| Compound | Symmetry | System | Theory | Remark | Result | experimental value |
|---|---|---|---|---|---|---|
| Co<sub>2</sub>PtAl | Pmmm | - | PBEsol | - | density of states within about 0.2 eV of the Fermi level 1.172 states/eV per atom; mean Fermi velocity 2.308 10⁵ m/s; spin polarisation near the Fermi level -62.98 %; shear modulus (Hill average) 86.17 GPa; Young's modulus (Hill average) 227.7 GPa; largest spin moment on one atom 1.144 μB | - |
| Na<sub>2</sub>GeO<sub>3</sub> | Cmc2<sub>1</sub> | Sb replacing Ge (SbGe), 1 out of 6 | PBEsol | - | lattice constant a 11.00 Å; lattice constant b 6.356 Å; lattice constant c 4.910 Å; mean distance from the doped site to its 4 nearest neighbours 1.993 Å; change in volume per atom 2.549 % | - |
| (11-20) Sn<sub>4</sub>PbS<sub>3</sub>Te<sub>2</sub> surface | R3m | slab thickness = 8.6 Å | PW91 | doubtful: it includes the strain energy of another functional's geometry | surface energy 0.25 J/m2 | - |
| Ti2ZnSn | Pmmm | (110) surface, 7.1 Å film | PBEsol | - | surface energy 1.41 J/m2 | - |
| ordered GaP<sub>0.4</sub>As<sub>0.6</sub> | Imm2 | - | PBEsol+D3 | doubtful: it includes the strain energy of another functional's geometry | energy of formation -0.34 eV/atom | - |
| (110) SnS<sub>2</sub> surface | I-42d | slab thickness = 13.6 Å | PBEsol | - | electron affinity 5.04 eV | SnS2 (P-3m1): electron affinity = 4.16 eV (single crystal, 300 K, slight surface contamination, possible band bending, XPS and IPES) |
| HfSn<sub>3</sub>S<sub>7</sub>Se | Pm | Al replacing Sn (AlSn) (site 3 of 3), 1 out of 6 | PBE | doubtful: it includes the strain energy of another functional's geometry | substitution energy -0.98 eV | - |
| Ta<sub>2</sub>NbC<sub>3</sub> | I4/mmm | neutral C vacancy defect (VC) (next to 1 Nb and 5 Ta), 30-atom cell, chemical potentials of the pure elements | PET-OMat-S (machine-learned potential) | - | defect formation energy 0.24 eV | - |
| (11-20) In<sub>2</sub>GaAlP<sub>4</sub> surface | P3m1 | slab thickness = 10.1 Å | HSE06@PBE | - | electron affinity 3.63 eV | - |
| PbSiGe<sub>6</sub> | Amm2 | - | SevenNet-0 (machine-learned potential) | - | energy of formation 0.10 eV/atom | - |
| (100) RhCo surface | Pmmn | slab thickness = 5.2 Å | optB88-vdW | doubtful: it includes the strain energy of another functional's geometry | surface energy 2.74 J/m2 | - |
| W6C5 | C2/m | (110) surface, 4.4 Å film | LDA | - | density of states within about 0.2 eV of the Fermi level 0.575 states/eV per atom | - |
| HfZr<sub>2</sub>Se<sub>6</sub> | R-3 | - | r²SCAN | - | hole mass (harmonic mean over directions) 0.548 m_e | - |
| MgZn3O4 | P3m1 | neutral Zn vacancy (site 1 of 3), 32-atom cell | r²SCAN | - | computed widest gap near the Fermi level 1.685 eV; computed gap between filled and empty levels 0.000 eV | MgZn3O4 (alloy, P63mc): band gap = 3.83 eV (film, optical absorption) |
| HfZrGeSnO<sub>8</sub> | I-4 | neutral Li interstitial (Li<sub>i</sub>), 24-atom cell, chemical potentials of the pure elements | r²SCAN | doubtful: it includes the strain energy of another functional's geometry | defect formation energy 1.07 eV | - |
| Cu<sub>2</sub>Mn<sub>2</sub>AsSb | P4mm | neutral As vacancy defect (VAs), supercell size: 24 atoms | PBEsol | - | density of states within about 0.4 eV of the Fermi level 0.476 states/eV per atom; spin polarisation near the Fermi level 9.84 %; largest spin moment on one atom 3.814 μB | - |
| (11-20) NbMoCN surface | P6<sub>3</sub>mc | slab thickness = 7.3 Å | PET-MAD-S 1.6 (machine-learned potential) | - | surface energy 2.91 J/m2 | - |
| (010) orthorhombic CaCl<sub>2</sub> surface | Pnnm | slab thickness = 19.2 Å | LAK | - | ionization energy 8.23 eV | - |
| HfTiN2 | P1 | - | PBE | - | density of states within about 0.4 eV of the Fermi level 0.380 states/eV per atom | - |
| CuCrS<sub>2</sub> | R3m | - | PBEsol | - | largest spin moment on one atom 2.598 μB | ordered moment = 2.37 μB (for Cr, by neutron diffraction) |
| YVRu<sub>2</sub> | P4/mmm | - | PBEsol | - | energy of formation -0.20 eV/atom | - |
| NbNO | I41md | (110) surface, 7.0 Å film | PBEsol | - | computed smallest direct gap 1.859 eV | NbNO (P21/c): optical gap = 2.1 eV (at an unstated temperature, on a film) |
| α-Al | - | - | LDA | - | volume 15.8 Å³/atom | volume = 16.41 Å³/atom (diffraction) |
| TiMo<sub>2</sub>VTe<sub>8</sub> | Pm | 2D sheet, 2-layer-thick film | PBE+D3(BJ) | - | mean distance to the nearest neighbour 2.713 Å; height between the outermost atoms 23.59 Å; mean spacing of the layers 13.02 Å | - |